DFT results

We ran r²SCAN on ZrGe2 (zirconium digermanide) [I41/amd, tetragonal] and found that its volume is 18.2 Å³ per atom. Experimentally, ZrGe2 (Cmcm) has a volume of 17.78 Å³/atom (diffraction).
When Ta12Nb12In7C12 [R3m, rhombohedral] is calculated with r²SCAN, the net magnetic moment is 0.00 μB per atom.
When HgCd35Te28Se8 [P-4m2, tetragonal] is calculated with HSE06, the calculated band gap is 1.00 eV.
We ran r²SCAN on NaSiB [P63/mmc, hexagonal] and found that its formation energy is -0.04 eV per atom.
When TiAg6Al2 [I4/mmm, tetragonal] is calculated with r²SCAN, the volume is 16.7 Å³ per atom.
We ran r²SCAN on the (101) Rh2Ir2Pt4P3 surface [I41md, tetragonal] and found that its surface energy is 1.79 J/m².
We ran r2SCAN+U+rVV10 on Na2CuCr2O8 [P-1] and found that its bulk modulus is 40 GPa.
When Ta5C3N3 [C2/m] is calculated with r²SCAN, the density is 12.85 g/cm³, the energy above competing phases is 99 meV/atom, the cohesive energy is 7.86 eV/atom and the states at Fermi level is 0.25 per eV per atom.
When the (010) Ca5Au2Pb4 surface [Pbam, orthorhombic] is calculated with r²SCAN, the work function is 3.32 eV.
We ran r2SCAN+rVV10 on Ru2Ir3Pt2B5 [P3m1, trigonal] and found that its net magnetic moment is 0.00 μB per atom.
When ScCu3Al2 [Cmmm, orthorhombic] is calculated with r²SCAN, the mean energy of a set of vacancies is 1.60 eV.
We ran r²SCAN on KNaGe2O3 [R32, rhombohedral] and found that its volume is 17.0 Å³ per atom.